Simulation summary

zircon-type HoVO4; r2SCAN+rVV10; volume: 13.0 A^3/atom; vs lab value: volume = 13.30 Å³/atom (diffraction)